Simulation summary

formula, symmetry, method, a [angstrom], b lattice parameter [angstrom], cell parameter along the c axis [angstrom], density ρ [g/cc], avg. NN distance rNN [angstrom], closest atom–atom distance [angstrom], experiment
ZrSi₂, "Cmcm, No. 63", PBE, 3.705, 14.80, 3.677, 4.856, 2.584, 2.419, "a = 3.698, b = 14.761, c = 3.665 Å (X-ray powder diffraction, on the paper's own axes), density 4880 kg/m³ (orthorhombic)"